Calculated properties

According to r²SCAN, AsOBr (P21, #4) has a least direct gap in r2SCAN, from whose bands the model starts of 2.23 eV.
According to r²SCAN, Na2Zn3As2Te (P63mc, #186) has a least direct gap in r2SCAN, from whose bands the model starts of 0.97 eV.
At the r²SCAN level, SnI2 (C2/m, #12) shows a least direct gap in r2SCAN, from whose bands the model starts of 2.05 eV. As measured, SnI2 (layered 2H-PbI2 type (1T) monolayer, P-3m1) has a band gap of 2.94 eV (monolayer, film, scanning tunnelling spectroscopy).
According to r²SCAN, CuAu-ordered CuGaS2 (P-4m2, #115) has a least direct gap in r2SCAN, from whose bands the model starts of 0.86 eV. In the lab, CuGaS2 (I-42d) shows a band gap of 2.53 eV (with an exciton binding energy of 29 meV added, extrapolated to 0 K, by photoluminescence, on a single crystal).
According to r²SCAN, Ag7(PO4)Te2 (R3, #146) has a least direct gap in r2SCAN, from whose bands the model starts of 1.11 eV.
At the r²SCAN level, GaSe (C2/m) shows a least direct gap in r2SCAN, from whose bands the model starts of 2.11 eV. When GaSe (hexagonal layered) is measured, the smallest direct gap is 2.2 eV.
According to r²SCAN, Li4CdSb2 (Pmn21, #31) has a least direct gap in r2SCAN, from whose bands the model starts of 1.21 eV.
At the r²SCAN level, HgIn2Te4 (I-42m) shows a least direct gap in r2SCAN, from whose bands the model starts of 0.89 eV. Experimentally, it has a band gap of 0.9 eV (defect stannite, single crystal, 300 K, direct, E perpendicular to c, electroreflectance).
At the r²SCAN level, ZnGa2Se4 (P-42c, #112) shows a least direct gap in r2SCAN, from whose bands the model starts of 1.81 eV. As measured, ZnGa2Se4 (defective stannite, I-42m) has a band gap of 2.44 eV (single crystal, 0 K, temperature-dependent optical absorption).
According to r²SCAN, chalcopyrite ZnGeN2 has a least direct gap in r2SCAN, from whose bands the model starts of 2.06 eV. In the lab, ZnGeN2 (Pna21) shows a band gap of 3.2 eV (powder, diffuse reflectance at room temperature).
At the r²SCAN level, TaI3F6 (P1, #1) shows a least direct gap in r2SCAN, from whose bands the model starts of 1.57 eV.
At the r²SCAN level, sulvanite-type Cu3NbSe4 shows a least direct gap in r2SCAN, from whose bands the model starts of 2.04 eV. Experiment gives Cu3NbSe4 (P-43m) a smallest direct gap of 2.45 eV (powder, optical absorption).
At the r²SCAN level, Al2SeS2 (I41md, #109) shows a least direct gap in r2SCAN, from whose bands the model starts of 3.36 eV.
At the r²SCAN level, CuAlTe2 (I-42d, #122) shows a least direct gap in r2SCAN, from whose bands the model starts of 1.66 eV. Measurements on CuAlTe2 (I-42d) find a band gap of 2.06 eV (chalcopyrite, 300 K).
According to r²SCAN, Tl4I3Br (Pm-3m) has a least direct gap in r2SCAN, from whose bands the model starts of 1.77 eV.
According to r²SCAN, RbNaTe (Pnma, #62) has a least direct gap in r2SCAN, from whose bands the model starts of 2.90 eV.
According to r²SCAN, RbInO2 (R-3m) has a least direct gap in r2SCAN, from whose bands the model starts of 2.96 eV.
According to r²SCAN, NaInS2 (R-3m, #166) has a least direct gap in r2SCAN, from whose bands the model starts of 2.61 eV.
According to r²SCAN, MgMo3SeS3 (P-1) has a least direct gap in r2SCAN, from whose bands the model starts of 1.60 eV.